DFT results

We ran the study of a defect (r²SCAN, against HSE06's band edges, with one trapped carrier's self-interaction removed) on Cu at an interstitial site (Cu_i) in quartz-type GeO2 and found that its defect formation energy for a midgap Fermi level, minimized over the allowed atomic chemical potentials is 0.47 eV and its Cu_i formation energy (E_F at midgap, elemental Cu reference) is 0.47 eV.

We ran HSE06 with spin-orbit coupling where it matters, over all directions on Zn3BeAl8O16 in P-4m2 and found that its electron effective mass m* is 0.41 m_e.

When Mg12Cu2Zn7 in P-3, No. 147 is calculated with r2SCAN, the formation energy per atom is -0.1 eV/atom.

When BaCuSi in P63/mmc, No. 194 is calculated with r2SCAN, the magnetic moment is 0.0 μB per atom.

We ran r2SCAN on a Sc4Hg2C3(0001) slab in P-3m1, No. 164 and found that its surface energy is 0.5 J/m2.

When MnFeAs2 in C2/m is calculated with r2SCAN, the formation energy per atom is -0.2 eV/atom.

We ran r²SCAN+rVV10 on a Ti9S28(10-13) slab in P321, No. 150 and found that its surface energy is 0.2 J/m2.

We ran HSE06 on Ba2HfO4 in I4/mmm, No. 139 and found that its atomic volume is 17 Å^3/atom.

We ran r²SCAN+rVV10 on the (010) surface of CsNbWO5F2 in Pmn21 (remark: may be polar) and found that its surface energy is 1.1 J/m2.

We ran HSE06 on MoZn3In8Sn4Sb15Se in Cm, No. 8 and found that its calculated minimum direct band gap is 0.56 eV.

When AlTi4N3 MAX phase is calculated with r2SCAN, the compression modulus is 213 GPa. Experiment gives it a bulk modulus of 216 GPa (powder, synchrotron X-ray diffraction in a diamond anvil cell to 55 GPa).

We ran r²SCAN+rVV10 on LiGa5S8 in C2, No. 5 and found that its compression modulus is 47 GPa.

We ran LDA on PdAu10ZnTl6As4P8 in Pm and found that its magnetic moment is 0.0 μB per atom.

We ran r²SCAN+rVV10 on SrLaAsS in R3m, No. 160 and found that its shear modulus is 38 GPa and its modulus of elasticity is 93 GPa.

When LiV3O4 in R-3m, No. 166 is calculated with r2SCAN, the ρ_calc is 4.95 g cm⁻³, the energy above the convex hull of competing phases is 62 meV per atom, the E_coh is 5.74 eV/atom and the N(E_F) is 0.26 per eV per atom.

We ran r2SCAN on a HfCu2(112) slab in I4/mmm, No. 139 and found that its surface energy is 2.0 J/m2.